{"formula": "cubic Ag3Pt", "sg": "Pm-3m", "xc": "r²SCAN", "atomic volume [Å³/atom]": 17}
{"formula": "triclinic Ag3RbTe2", "sg": "P-1", "case": "treated as non-magnetic", "xc": "r²SCAN", "atomic volume [Å³/atom]": 29, "measured": "Ag3RbTe2 (C2/m): volume 28.47 Å³/atom (diffraction)"}
{"formula": "MoGa4", "sg": "Im-3m", "xc": "r²SCAN", "atomic volume [Å³/atom]": 20}
{"formula": "orthorhombic Ni2Mn", "sg": "Cmmm", "xc": "r²SCAN", "atomic volume [Å³/atom]": 11}
{"formula": "tetragonal Ca2Ba2P2O", "sg": "I4/mmm", "xc": "r2SCAN+rVV10", "atomic volume [Å³/atom]": 25}
{"formula": "Ag2F5", "sg": "P-1", "xc": "r²SCAN", "atomic volume [Å³/atom]": 14, "measured": "volume 13.96 Å³/atom (diffraction)"}
{"formula": "Tb5GeSi2", "sg": "Cmcm", "xc": "r²SCAN", "atomic volume [Å³/atom]": 25}
{"formula": "KV3Se3", "sg": "P21/m", "xc": "r²SCAN", "atomic volume [Å³/atom]": 23}
{"formula": "Ba3(BO3)As", "sg": "P63/mmc", "xc": "r²SCAN", "atomic volume [Å³/atom]": 23, "measured": "volume 22.50 Å³/atom (diffraction)"}
{"formula": "Sr6Nb7O21", "sg": "R-3", "xc": "r²SCAN", "atomic volume [Å³/atom]": 13}
{"formula": "monoclinic C4H4N8", "sg": "P2_1/c", "xc": "r²SCAN", "atomic volume [Å³/atom]": 11, "measured": "volume 10.18 Å³/atom (100 K, diffraction)"}
{"formula": "La3InO6", "sg": "Cmc21", "xc": "HSE06", "atomic volume [Å³/atom]": 16}
{"formula": "triclinic Ga2BaSiSe6", "sg": "P1", "xc": "HSE06", "atomic volume [Å³/atom]": 27}
{"formula": "cubic Al3Co3Si4", "sg": "Im-3m", "xc": "r²SCAN", "atomic volume [Å³/atom]": 13}
{"formula": "monoclinic Ba2SiTe4", "sg": "P2_1/m", "xc": "r2SCAN+rVV10", "atomic volume [Å³/atom]": 37}
{"formula": "orthorhombic Pt2CoK2S4", "sg": "Fmmm", "xc": "HSE06", "atomic volume [Å³/atom]": 24}
{"formula": "ScMnSi", "sg": "P-62m", "xc": "r²SCAN", "atomic volume [Å³/atom]": 16}
{"formula": "orthorhombic ferric phosphate (FePO4)", "sg": "Cmcm", "xc": "r2SCAN+U", "atomic volume [Å³/atom]": 11, "measured": "FePO4 (P3121): volume 13.94 Å³/atom (diffraction)"}
{"formula": "FeGe", "sg": "P4/mmm", "xc": "r²SCAN", "atomic volume [Å³/atom]": 13, "measured": "FeGe (P213): volume 12.89 Å³/atom (diffraction)"}
{"formula": "rhombohedral NbScN2", "sg": "R-3m", "xc": "r²SCAN", "atomic volume [Å³/atom]": 11}
{"formula": "BaBPO5", "sg": "P3221", "xc": "r2SCAN0", "atomic volume [Å³/atom]": 13, "measured": "volume 12.92 Å³/atom (diffraction)"}
{"formula": "OsO2", "sg": "P42/mnm", "xc": "r²SCAN", "atomic volume [Å³/atom]": 11, "measured": "volume 10.75 Å³/atom (diffraction)"}
{"formula": "umangite (Cu3Se2)", "xc": "PBEsol", "atomic volume [Å³/atom]": 17, "measured": "volume 17.56 Å³/atom (diffraction)"}
{"formula": "rhombohedral Al3MnY2", "sg": "R-3m", "xc": "r²SCAN", "atomic volume [Å³/atom]": 20}